First-principles data

PrNHCl in P63mc was studied in rev-vdW-DF2, where its volume equals 17.8 Å³/atom.
Within r2SCANh, strontium pyroniobate in Cmcm is found to have a volume of 13.9 Å³/atom. In the lab, Sr2Nb2O7 (Cmc21) shows a volume of 13.58 Å³/atom (diffraction).
Sm3AlO6 in Cmc21 was studied in DFT-r2SCAN, where its volume equals 14.0 Å³/atom.
Within DFT-r2SCAN, K4ZnF6 in R-3c is found to have a volume of 16.4 Å³/atom.
Mg2CdTe3 in Imm2 was studied in r2SCAN+rVV10, where its volume equals 33.8 Å³/atom.
Within r2SCAN0, Ca3Al2Si3O12 in Ia-3d is found to have a volume of 10.2 Å³/atom. In experiments on it, the volume is 10.40 Å³/atom (273 K, diffraction).
Within DFT-r2SCAN, SmCrB4 in Pbam is found to have a volume of 10.2 Å³/atom.
BaMn2O(PO4)2 in Pnma was studied in r2SCAN+U, where its volume equals 13.4 Å³/atom.
Within DFT-r2SCAN, Ag2ZnGeS4 in Pmn21 is found to have a volume of 21.5 Å³/atom.
Within DFT-r2SCAN, Heusler Ni2MnSn is found to have a volume of 13.7 Å³/atom. In the lab, it shows a volume of 13.85 Å³/atom (diffraction).
NaSr3NbO6 in R-3c was studied in r2SCAN+rVV10, where its volume equals 14.4 Å³/atom.
Within DFT-r2SCAN, BaPdAs in P213 is found to have a volume of 26.1 Å³/atom.
Within r2SCAN+rVV10, CuNb2Te4 in P21/m is found to have a volume of 24.4 Å³/atom.
HgTeSe2 in P42/mmc was studied in rev-vdW-DF2, where its volume equals 31.9 Å³/atom.
Na2CaP4O12 in P4/nbm was studied in DFT-r2SCAN, where its volume equals 12.1 Å³/atom. In the lab, Na2CaP4O12 (P4/nbm) shows a volume of 11.83 Å³/atom (diffraction).
Within DFT-r2SCAN, Hf6FeGa2 in P-62m is found to have a volume of 19.1 Å³/atom.